Calculated properties

Rb2AgBr3Cl (space group Amm2, #38) / PBEsol / compression modulus: 11 GPa
Hf2FePtSb2 (space group I-42d) / HSE06 / calculated direct gap E_g,dir: 1.764 eV
V3Mo5N8 (space group P-6m2, #187), indium-on-molybdenum substitution (In_Mo) (site 1 of 3), 20% In / r²SCAN / density of states within about 0.4 eV of the Fermi energy: 0.414 states/eV per atom / degree of spin polarisation around E_F: 17.05 % / net magnetic moment of the simulation cell (spin only): 1.511 μ_B / largest atomic spin magnetic moment: 0.768 μ_B
calcium nitride hydride (11-20) (space group R-3m, #166), 10.6 Å film / HISS / calculated direct gap E_g,dir: 2.216 eV
Sb4S2SeTe3 (space group Cm, #8), freestanding sheet, 1 layer / GW (G0W0@r2SCAN) / calculated direct gap E_g,dir: 1.579 eV
magnesium hafnate (space group R-3, #148), neutral xenon interstitial defect (Xe_i), 70-atom cell, from the pure elements / HSE06 (remark: doubtful: it includes the strain energy of another functional's geometry) / E_f: 10.75 eV
SrCl4 (space group P-1, #2) / r²SCAN (remark: doubtful) / CBM effective mass: 1.93 mₑ
Mg4ZnCd5Se8Te2 (space group Cm) / PBEsol / crystal density: 4.761 g/cm³ / ⟨d_NN⟩: 2.589 Å / a-axis lattice constant: 35.25 Å / b-axis lattice constant: 4.297 Å / lattice constant c: 7.440 Å / β (conventional cell): 94.04 deg
Be6Hg2MgZn3Te12 (space group Cm, #8) / HSE06 / calculated bandgap energy: 1.57 eV
PdAg5 (100) (space group Cmmm, #65), 6.1 Å film / r²SCAN / density of states within about 0.2 eV of the Fermi energy: 0.308 states/eV per atom
SnGe4Se4Te (space group Cm), neutral Te interstitial, 30-atom cell, from the pure elements / mBEEF (remark: doubtful: it includes the strain energy of another functional's geometry) / E_f: 2.38 eV
HfGe2SiO8 (space group Pm), neutral Ge vacancy (site 1 of 2), 48-atom cell, from the pure elements / HSE06 (remark: doubtful: it includes the strain energy of another functional's geometry) / E_f: 12.77 eV
L12 CrPt3 / LDA / density of states within about 0.4 eV of the Fermi energy: 1.141 states/eV per atom / degree of spin polarisation around E_F: 59.11 % / largest atomic spin magnetic moment: 2.588 μ_B; vs experiment: ordered moment 2.88 μB (for Cr, polarized neutron diffraction)
Cd4AsSe2I (space group I-4, #82) / rSCAN (remark: doubtful: it includes the strain energy of another functional's geometry) / heat of formation: -0.58 eV atom⁻¹
Li2BaCd2Ge2 (space group R-3m, #166), gallium-on-germanium substitution (Ga_Ge), 1 in 8 / LDA / density of states within about 0.4 eV of the Fermi energy: 0.292 states/eV per atom
scheelite-type zirconium silicate, lithium-on-zirconium substitution (Li_Zr), 1 in 8 / PBEsol / net magnetic moment of the simulation cell (spin only): 3 μ_B / largest atomic spin magnetic moment: 0.228 μ_B
CaCo4Cu3O12 (space group Im-3), Ni substituting for Co, 1 in 8 / PBEsol / density of states within about 0.4 eV of the Fermi energy: 0.666 states/eV per atom / degree of spin polarisation around E_F: -18.41 % / net magnetic moment of the simulation cell (spin only): 3.687 μ_B / largest atomic spin magnetic moment: 0.376 μ_B
Ti4AlSnC2 (space group P-6m2), neutral Ti-on-Sn antisite, 32-atom cell / AM05 / density of states within about 0.4 eV of the Fermi energy: 0.571 states/eV per atom
Fe8In (space group C2/m, #12) / HSE06 / density of states within about 0.4 eV of the Fermi energy: 0.422 states/eV per atom / degree of spin polarisation around E_F: -51.09 % / largest atomic spin magnetic moment: 3.023 μ_B
calcium monophosphide (space group P-62m, #189), tin-on-phosphorus substitution (Sn_P) (site 1 of 2), 1 in 18 / r²SCAN / a-axis lattice constant: 7.686 Å / lattice constant c: 5.779 Å / avg. dopant–NN distance: 2.508 Å / change in average atomic volume: 2.249 %
Ba2VPO7 (space group Cm, #8), neutral barium interstitial (Ba_i), 33-atom cell / evGW0@r2SCAN / calculated occupied-unoccupied gap: 3.459 eV
Al5Ga3N4P4 (space group P1, #1) / HSE06 / average Al nearest-neighbor distance: 1.928 Å
MoRhPt (space group I4mm, #107) / HSE06 (remark: doubtful: it includes the strain energy of another functional's geometry) / heat of formation: -0.30 eV atom⁻¹
CsNaSb (space group I4/mmm), Bi substituting for Sb, 1 in 10 / SOGGA (remark: doubtful: it includes the strain energy of another functional's geometry) / ΔE_sub: 0.11 eV